First-principles data

Ag2AlAsS4 [P1] by HISS (remark: doubtful: this method may have relaxed the cell to another structure than the given one) -> lowest optical phonon at the zone centre (negative if imaginary) 32.96 cm⁻¹
Ca-Cd-Al compound CaCdAl4 [F-43m] by AM05 -> volume 20 Å³/atom
Y3Ni2Au [P4/mmm], on the lattice of Y3Ni2Cu by PBEsol+DMFT -> largest lasting moment of a d shell in the paramagnet 0.064 μB, largest instantaneous moment of a d shell 1.008 μB, mass enhancement of the quasiparticles 1.129
ordered TlGaS1.5Te0.5 [P3m1], at p = 0.5 GPa by DFT (LDA) (remark: without LO-TO splitting) -> highest zone-center phonon 279 cm-1
Ti-Rh-Cu compound TiRhCu2 [I4/mmm] by MACE-MPA-0 (machine-learned potential) (remark: without LO-TO splitting) -> highest zone-center phonon 260 cm-1
rhombohedral perovskite LaCuO3, (10-10) biaxial strain, ε_∥ = -1.5%, ε_⊥ = 0 by PET-OMAD-S (machine-learned potential) -> energy relative to the unstrained cell 5.504 meV/atom, mean in-plane stress, positive in tension -5.399 GPa
Ti2Zn2InGa [P-6m2] by DFT-PBEsol -> formation energy -0.2 eV/atom
Pt-Pd compound PtPd3 [I4/mmm] by DFT-PBEsol -> formation energy 0.0 eV/atom
FrAu3S2 (francium gold sulfide) [P-3m1] by r2SCAN+SOC -> hole mass (harmonic mean over directions) 0.612 m_e
MgSiPAs [I212121] by BEEF-vdW (remark: without LO-TO splitting) -> highest zone-center phonon 444 cm-1
AcCuSO6 [P312] by DFT-PBEsol (remark: without LO-TO splitting) -> highest zone-center phonon 752 cm-1
LaYMn2Co2As4 [C222], lattice parameters set to LaYMn2Co2P4 values by DFT (r2SCAN) (remark: without LO-TO splitting) -> highest zone-center phonon 383 cm-1
indium [I4/mmm], under uniaxial strain of +2% in the [001] direction, other dimensions fixed by DFT (LDA) -> density of states within about 0.2 eV of the Fermi level 0.441 states/eV per atom, mean Fermi velocity 14.79 10⁵ m/s, Drude plasma energy (mean over directions) 10.03 eV, Drude plasma energy (in the basal plane) 10.00 eV, Drude plasma energy (along c) 10.10 eV, resistivity times mean free path, ρλ (mean over directions) 7.708 10⁻¹⁶ Ω m² [experiment: unstrained In (I4/mmm): plasma energy = 10.9 eV (unrestricted Drude plus two-Lorentz fit)]
ordered In0.25Al0.5Ga0.25As0.25P0.75 [Pm] by hybrid DFT (HSE06) -> computed band gap 2.0 eV
beta-tin telluride, uniaxially strained by -2.25% along [001] by DFT (r2SCAN) -> volume 31 Å³/atom [experiment: unstrained SnTe (Fm-3m): volume = 31.11 Å³/atom (diffraction)]
TiSi3C4 [Pmm2] by DFT (LDA) -> mean electronic relative permittivity 10.26, long-wavelength refractive index (mean over directions) 3.203